First-principles data

Ruddlesden-Popper Ba2SnO4 (space group I4/mmm) | PBEsol | mean atomic volume 16.3 Å^3/atom [expt.: volume = 16.17 Å³/atom (diffraction)]
PtKRbI6 (space group F-43m), uniaxial strain ε = -0.75% along [111] | PBEsol | mean atomic volume 37.9 Å^3/atom
SnZnO2 (space group P21/m), under 9 GPa | PBE+D3(BJ) | mean atomic volume 13.3 Å^3/atom
NiCoPt6Si8 (space group Cm) | PBE | mean atomic volume 14.6 Å^3/atom
Ru2YSi2 (space group I4/mmm), under 12 GPa | r2SCAN | mean atomic volume 15.5 Å^3/atom
MnFe2CoB2 (space group Cm), -1.6% biaxial strain in the (001) plane | PBE | mean atomic volume 8.7 Å^3/atom
barium monosilicide (BaSi) (space group Cmcm), +3% (001) biaxial strain | SevenNet-0 (machine-learned potential) | mean atomic volume 32.9 Å^3/atom [expt.: unstrained BaSi (Cmcm): volume = 30.97 Å³/atom (diffraction)]
Si2CO6 (space group C2) | LDA | mean atomic volume 10.1 Å^3/atom
GaIn2N3 (space group P3m1) | PET-OMat-S (machine-learned potential) | mean atomic volume 14.6 Å^3/atom
Cs5Cl3Br2 (space group Immm) | optB88-vdW | mean atomic volume 43.8 Å^3/atom
A-type lanthanum oxide, -1.5% (11-20) biaxial strain | PBEsol | mean atomic volume 15.7 Å^3/atom [expt.: unstrained La2O3 (Ia-3): volume = 18.62 Å³/atom (diffraction)]
ordered In0.75Ga0.25P0.5As0.5 (space group Cm), +1.6% (010) biaxial strain | PBE | mean atomic volume 27.1 Å^3/atom
Na2PbSn (space group P63/mmc) | BLYP | mean atomic volume 33.5 Å^3/atom
FeMn3La4Si4 (space group Pmm2) | PBEsol | mean atomic volume 19.7 Å^3/atom
α-Ga4GeO8, under 6 GPa | GFN1-xTB (tight binding) | mean atomic volume 10.9 Å^3/atom [expt.: Ga4GeO8 (C2/m) at ambient pressure: volume = 10.84 Å³/atom (diffraction)]
AgCuAl3 (space group P3m1) | PBEsol | mean atomic volume 16.0 Å^3/atom
B2 AuCd (space group Pm-3m) | r2SCAN | mean atomic volume 18.9 Å^3/atom [expt.: volume = 18.30 Å³/atom (diffraction)]
InGaNSb (space group P3m1) | PET-OMAD-S (machine-learned potential) | mean atomic volume 19.7 Å^3/atom
Sn2Pb3Si3 (space group R3m), -2% biaxial strain in the (0001) plane | PBE | mean atomic volume 31.5 Å^3/atom
alpha-cristobalite silica, +2% (100) biaxial strain | PBEsol | mean atomic volume 15.6 Å^3/atom [expt.: unstrained SiO2 (P41212): volume = 14.11 Å³/atom (10 K, diffraction)]
WC-type niobium nitride, +2% (0001) biaxial strain | PBE | mean atomic volume 11.2 Å^3/atom [expt.: unstrained NbN (P-6m2): volume = 10.44 Å³/atom (diffraction)]
Al7P4As2Sb (space group Cm) | GFN1-xTB (tight binding) | mean atomic volume 21.8 Å^3/atom
WS2 (space group P63/mmc), +3% uniaxial strain along [11-20] | GFN1-xTB (tight binding) | mean atomic volume 17.4 Å^3/atom [expt.: unstrained WS2 (P63/mmc): volume = 17.68 Å³/atom (diffraction)]
ThO2 (space group Fm-3m), +1% biaxial strain in the (001) plane | r2SCAN | mean atomic volume 14.9 Å^3/atom [expt.: unstrained ThO2 (Fm-3m): volume = 14.57 Å³/atom (diffraction)]
PdAu (space group R-3m), -1.5% biaxial strain in the (10-10) plane | r2SCAN+rVV10 | mean atomic volume 15.9 Å^3/atom
Rb2N2O3Se2S (space group Pm), +0.8% (001) biaxial strain | PBEsol | mean atomic volume 24.1 Å^3/atom
ordered Sn0.125Si0.875 (space group Amm2), +1% (001) biaxial strain | CHGNet 0.3.0 (machine-learned potential) | mean atomic volume 22.3 Å^3/atom
ZrVSi2 (space group Pmn21) | AM05 | mean atomic volume 15.0 Å^3/atom
Ga2AlN2As (space group P3m1), +3.6% uniaxial strain along [11-20] | MACE-MPA-0 (machine-learned potential) | mean atomic volume 14.6 Å^3/atom
Sn5Si9 (space group R3m) | GFN1-xTB (tight binding) | mean atomic volume 25.5 Å^3/atom
Sn8CdAu (space group C222) | PBEsol | mean atomic volume 25.7 Å^3/atom
ordered Cd0.5Zn0.5Se (space group P63mc) | Stillinger-Weber (force field) | mean atomic volume 25.1 Å^3/atom